First-principles data

When tetragonal K₂CdSiO₄ (I4̄) is calculated with r2SCAN, the directionally averaged hole effective mass (harmonic mean) is 4.404 m₀.
We ran PBEsol+D3 on rhombohedral ordered Hg₀.₂Cd₀.₈S₀.₂Te₀.₈ (R3m) (+1.6% (0001) biaxial strain) (remark: doubtful: the gap is so narrow that the bands may be crossed or inverted) and found that its computed min. direct gap is 0.100 eV.
We ran PBEsol on cubic BaSc₂Mg (Fm3̄m) and found that its volume per atom is 27.9 Å^3/atom.
When monoclinic BiSb₃O₂Se₄ (Cm) is calculated with r2SCAN0+SOC, the computed E_g is 1.52 eV.
When Y4SeO3F4 (I4mm) is calculated with PBEsol (remark: doubtful), the directionally averaged hole effective mass (harmonic mean) is 0.748 m₀.
We ran HSE06 on TiSiC2 (P3m1) (-2% uniaxial strain along [0001]) and found that its computed min. direct gap is 1.752 eV, its strain energy E_s is 2.252 meV atom⁻¹ and its uniaxial normal stress (compression negative) is -2.757 GPa.
When cubic AlNbO₄ (aluminum niobate) (F4̄3m) is calculated with PBEsol, the static dielectric constant ε_0 is 3.9. In experiments on AlNbO4 (C2/m), the static permittivity is 12 (ceramic, microwave frequency).
We ran GFN1-xTB (tight binding) on tetragonal BeSe (beryllium selenide) (P4₂/mnm) (-1% [001] uniaxial strain) (remark: without LO-TO splitting) and found that its highest-frequency Γ mode without LO–TO splitting is 616 cm⁻¹. Measurements on BeSe (F-43m) find a highest zone-centre phonon of 501 cm⁻¹ (film, Raman scattering).